With PBE, we obtain for hexagonal WSb (space group #187) (at 10 gigapascals) a lattice constant a of 3.218 Å, a lattice constant c of 4.067 Å, a density of 13.92 g/cm³, a mean distance to the nearest neighbour of 2.754 Å and a mean distance from the Sb site to its 6 nearest neighbours of 2.754 Å.
Calculations on cubic perovskite CsMgF3 with PBEsol yield a lattice constant a of 4.174 Å, a density of 4.892 g/cm³ and a mean distance to the nearest neighbour of 2.260 Å.
Calculations on YAg2 (space group I4/mmm) with PBE yield a lattice constant a of 3.750 Å, a lattice constant c of 9.262 Å, a density of 7.766 g/cm³, a mean distance to the nearest neighbour of 3.046 Å, a shortest distance from Y to its first shell of neighbours of 3.059 Å and a longest distance from Y to its first shell of neighbours of 3.083 Å. Experiment gives it a = 3.701, c = 9.201 Å (MoSi2 type).
Calculations on tetragonal Cd3Cu3P4 (space group #111) (at 8 gigapascals) with PBE yield a lattice constant a of 5.697 Å, a lattice constant c of 5.570 Å, a density of 5.986 g/cm³, a mean distance to the nearest neighbour of 2.396 Å, a shortest distance from Cu to its first shell of neighbours of 2.300 Å and a longest distance from Cu to its first shell of neighbours of 2.302 Å.
Calculations on orthorhombic AlOCl (space group #59) (-1% strain applied along the [100] axis) with PBE+D3(BJ) yield a lattice constant a of 3.118 Å, a lattice constant b of 3.647 Å, a lattice constant c of 7.837 Å, a density of 2.923 g/cm³, a mean distance to the nearest neighbour of 2.014 Å and a shortest distance from O to its first shell of neighbours of 1.874 Å. In experiments on AlOCl (Pmmn), a = 3.61, b = 3.62, c = 7.67 Å (diffraction, on the paper's own axes). In experiments on unstrained AlOCl (Pmmn), the density is 2.6 g/cm³ (powder, X-ray density, X-ray diffraction).
Calculations on vacancy-ordered double perovskite Cs2SnCl6 (space group #225) (at 0.5 gigapascals) with r2SCAN yield a lattice constant a of 10.35 Å, a density of 3.576 g/cm³, a mean distance to the nearest neighbour of 2.721 Å, a shortest distance from Sn to its first shell of neighbours of 2.452 Å, a longest distance from Sn to its first shell of neighbours of 2.452 Å and a change in volume of -3.698 %. In experiments on Cs2SnCl6 (Fm-3m) at ambient pressure, a = 10.382 Å.
With PBEsol, we obtain for tetragonal CaIn (space group #139) a lattice constant a of 7.251 Å, a lattice constant c of 8.309 Å, a density of 4.710 g/cm³ and a mean distance to the nearest neighbour of 3.246 Å.
With PBEsol, we obtain for theta-Al2Cu a lattice constant a of 5.996 Å, a lattice constant c of 4.832 Å, a density of 4.492 g/cm³ and a mean distance to the nearest neighbour of 2.511 Å. Experiment gives it a = 6.063, c = 4.872 Å (CuAl2 type (tI12)) and a density of 4.34 g/cm³ (θ, tetragonal).
Calculations on Rb3ZnCl5 (space group I4/mcm) with PBEsol yield a lattice constant a of 8.733 Å, a lattice constant c of 14.01 Å, a density of 3.103 g/cm³ and a mean distance to the nearest neighbour of 2.714 Å.
With r2SCAN, we obtain for trigonal Ca3SiS (space group #156) a lattice constant a of 4.631 Å, a lattice constant c of 7.658 Å, a density of 2.106 g/cm³ and a mean distance to the nearest neighbour of 2.887 Å.
With PBE, we obtain for TiVCo2 (space group Pmm2) (-1.2% biaxial strain in the (001) plane) a lattice constant a of 2.671 Å, a lattice constant b of 4.102 Å, a lattice constant c of 4.489 Å, a density of 7.314 g/cm³, a mean distance to the nearest neighbour of 2.474 Å and a shortest distance from Ti to its first shell of neighbours of 2.474 Å.
With PBEsol, we obtain for trigonal Sc2AlBN4 (space group #156) (at 8 gigapascals) a lattice constant a of 3.162 Å, a lattice constant c of 9.994 Å, a density of 3.526 g/cm³ and a mean distance to the nearest neighbour of 1.791 Å.